Simulation summary

formula, symmetry, experiment, functional, volume [Å³ per atom]
CoAl2Si, "P212121, No. 19", -, r2SCAN, 13
Gd2NbO5, P4/n, -, r2SCAN, 12
KLiO2, "Cmme, No. 67", -, r2SCANh, 12
InMo2N3, "P-6m2, No. 187", -, r2SCAN+rVV10, 12
Y2Ti2Si3, "Pnma, No. 62", -, r2SCAN, 19
Sc6Ga2O, "Fm-3m, No. 225", -, PBEsol, 18
MnAl2Sn, "Cmcm, No. 63", -, r2SCAN, 18
La3GaO6, "Cmc21, No. 36", -, r2SCAN, 16
BaCeN2, "P63/mmc, No. 194", -, HSE06, 18
Nb3B, "Cmcm, No. 63", -, r2SCAN, 15
RbAgPdSe2, "P21/m, No. 11", -, r2SCAN+rVV10, 25
MnSnVO6, Pbcn, -, r2SCAN+U+rVV10, 10
Tl2WSe4, "Pnma, No. 62", -, r2SCAN, 32
Co2NiCu3As3, "P21/m, No. 11", -, r2SCAN+rVV10, 13
MgZn2Be2Te5, "Pc, No. 7", -, r2SCAN+rVV10, 27
α-ZrNI, -, -, r2SCAN+rVV10, 24
MnTcO3, C2/c, -, r2SCAN+U, 11
Sr2O(O3), "Cmcm, No. 63", Sr2O(O3) (I4/mmm): volume = 13.76 Å³/atom (diffraction), r2SCAN, 16
Ge3As6S, "C2/m, No. 12", -, r2SCAN+rVV10, 24
PmP2O6Br, P21, -, r2SCAN+rVV10, 16
SiAs2S5, "P21/c, No. 14", -, r2SCAN+rVV10, 24
Co2N, "Pn-3m, No. 224", Co2N (Pnnm): volume = 9.52 Å³/atom (diffraction), r2SCAN, 12
Be3WN4, "P-43m, No. 215", -, r2SCAN, 9
Co3Ga2Ge, "Cmmm, No. 65", -, r2SCAN, 12